Calculated properties

CaTaBiO6 (F-43m) by DFT (PBE) -> volume 15 Å³ per atom
SrSc2TiO6 (P4/mmm) by DFT (PBEsol) -> energy of formation -2.6 eV per atom
hcp Ta (P63/mmc) by MS2 (remark: doubtful: it includes the strain energy of another functional's geometry) -> energy relative to the P42/mnm structure 291.0 meV/atom
L21 Co2FeAl, using the Co2FeSi cell parameters by PW91 -> mean Fermi velocity 6.258 10⁵ m/s, largest spin moment on one atom 2.721 μB [experiment: CoFe0.5Al0.5 (Pm-3m): ordered moment = 2.68 μB (film, 10 nm, for Fe, 300 K, XMCD sum rules)]
hexagonal Mg2Ni by DFT (PBE) -> density of states within about 0.4 eV of the Fermi level 0.508 states/eV per atom
ZrGe3O8 (P2/m) by SevenNet-0 (machine-learned potential) -> volume 11 Å³ per atom
Fe3AsO7 (R3m), on the lattice of Fe3PO7 by DFT (PBE) -> net moment 1.3 μB per atom
Ga5InP4As2 (Cm) by GFN1-xTB (tight binding) -> shear modulus (Hill average) 34.90 GPa, Young's modulus (Hill average) 89.16 GPa, Poisson's ratio (Hill average) 0.277, Vickers hardness (empirical estimate) 5.270 GPa, longitudinal speed of sound in a polycrystal 5.077 km/s, transverse speed of sound in a polycrystal 2.818 km/s